Q: What does SevenNet-l3i5 (machine-learned potential) give for Ca$_{4}$Ag$_{3}$AuP$_{4}$ (calcium silver gold phosphide) [#44] (remark: without LO-TO splitting)?
A: The ω$_{max}$(Γ) is 284 1/cm.

Q: What does HSE06 give for HfRh$_{2}$Ga intermetallic [#139]?
A: The atomic volume is 15.3 Å³ per atom.

Task: estimate the LDA result for MgAg$_{2}$Se$_{4}$ (magnesium silver selenide) [#88].
Answer: ΔH$_{f}$ -0.24 eV per atom

Q: What does DD-PBE0 give for Li5PSe [P4/mmm] (on the lattice of Li5PS)?
A: The theoretical energy gap is 2.39 eV.

Q: What does PET-OMAD-S (machine-learned potential) give for ScW2B4 [Immm]?
A: The lowest zone-centre optic mode frequency (negative when imaginary) is 120.6 1/cm.

Q: What does PBEsol give for Rb$_{2}$AgZrOF$_{5}$ [#107]?
A: The lowest zone-centre optic mode frequency (negative when imaginary) is -67.08 1/cm, the mean high-frequency relative permittivity is 2.680, the isotropically averaged refractive index n(λ → ∞) is 1.637 and the birefringence Δn (n$_{e}$ − n$_{o}$) is 0.124.

Q: What does PBEsol give for Ta$_{2}$Zr$_{4}$C$_{3}$ (tantalum zirconium carbide) [#156]?
A: The ΔH$_{f}$ is -0.60 eV per atom.

Q: What does LDA give for BaMgH$_{2}$O$_{2}$At$_{2}$ [#8]?
A: The hole eff. mass (directional harmonic avg.) is 0.757 mₑ.

Task: estimate the WC result for Co2MnSb [Fm-3m] (on the lattice of Co2MnGa).
Answer: density of electronic states g(E) within roughly 0.2 eV on either side of the Fermi level 0.993 states/eV per atom, average Fermi velocity 2.313 10⁵ m/s, electron spin polarization in an energy window around E$_{F}$ -56.43 % and largest local spin magnetic moment μ$_{spin}$ 3.140 μB

Task: estimate the LDA result for Y$_{2}$In$_{2}$Se$_{5}$S [#8] (uniaxially strained by -4.5% along [001]).
Answer: total energy per atom referenced to zero strain 9.675 meV per atom and uniaxial stress (tension positive) -2.396 GPa

Q: What does r2SCAN give for TiSi3C4 [R3m] (at 4 GPa)?
A: The lattice parameter along the a axis is 3.108 Å, the unit cell dimension c is 30.99 Å, the crystallographic density D$_{x}$ is 3.461 g/cm³, the mean NN distance is 1.892 Å, the shortest Ti–neighbor distance in the first coordination shell is 1.972 Å and the first-shell Ti bond distance (max.) is 2.065 Å.

Task: estimate the r2SCAN+rVV10 result for TaIr5 [C2/m] (on the lattice of TaPt5).
Answer: density of electronic states g(E) within roughly 0.2 eV on either side of the Fermi level 0.862 states/eV per atom

Task: estimate the HSE06 result for Sc$_{2}$TeSe$_{3}$ [#1] (biaxial ε$_{∥}$ = -1.5%, (010) plane).
Answer: theoretical energy gap 0.77 eV

Task: estimate the optB86b-vdW result for Ir$_{2}$CuZn$_{3}$ intermetallic [#65] (remark: doubtful: it includes the strain energy of another functional's geometry).
Answer: ΔH$_{f}$ -0.16 eV per atom

Q: What does PBEsol give for Mg2La2Cu2Si3Ge [C2] (on the lattice of Mg2La2Ag2Si3Ge)?
A: The lowest zone-centre optic mode frequency (negative when imaginary) is 73.08 1/cm.

Q: What does HISS+SOC give for Hf3PtS3Se5 [P3m1] (+2% biaxial strain in the (0001) plane, other dimensions held)?
A: The theoretical direct band gap is 1.895 eV.

Task: estimate the PBEsol result for BaCu$_{2}$In intermetallic [#166].
Answer: bulk resistivity at room temperature 26.8 μΩ cm

Task: estimate the PET-OMat-S (machine-learned potential) result for IrCoCu2Al4 [Cmm2, No. 35].
Answer: lowest zone-centre optic mode frequency (negative when imaginary) 103.6 1/cm

Task: estimate the mTASK result for PdSeO$_{4}$ [#15] (uniaxially strained by +3.6% along [100]).
Answer: theoretical energy gap 2.10 eV

Q: What does HSE06+BSE give for MgTa$_{2}$O$_{6}$ (magnesium tantalum oxide) [#12]?
A: The lowest direct exciton binding energy is 1.243 eV, the E$_{opt}$ (first bright exciton) is 4.970 eV and the real part of the complex refractive index at 589 nm with excitonic effects is 2.081.
In experiments on MgTa2O6 (P42/mnm), the refractive index is 2.18 (along c, direct focusing in a polarizing microscope).

Q: What does r2SCAN-L give for AlVO$_{4}$ (aluminum vanadium oxide) [#216] (remark: doubtful)?
A: The hole eff. mass (directional harmonic avg.) is 1.882 mₑ.

Task: estimate the HSE06 result for La$_{2}$RhAuC (lanthanum rhodium gold carbide) [#123].
Answer: elastic constant C$_{33}$ 321.3 GPa, elastic constant C$_{44}$ 23.85 GPa, Poisson's ratio (Voigt–Reuss–Hill average) 0.319, polycrystalline longitudinal sound velocity 4.213 km s⁻¹, transverse sound velocity v$_{t}$ of the polycrystalline aggregate 2.173 km s⁻¹ and elastic-constant Debye temperature T$_{D}$ 258.1 K

Q: What does r2SCAN give for AlTi intermetallic [#67]?
A: The density of electronic states g(E) within roughly 0.2 eV on either side of the Fermi level is 0.912 states/eV per atom, the average Fermi velocity is 2.592 10⁵ m/s, the directionally averaged bare plasma frequency is 4.322 eV and the (ρλ)_avg over directions is 10.93 10⁻¹⁶ Ω m².

Q: What does MACE-MPA-0+D3(BJ) (machine-learned potential) give for SrPbTeO6 [P312]?
A: The ΔH$_{f}$ is -1.76 eV per atom.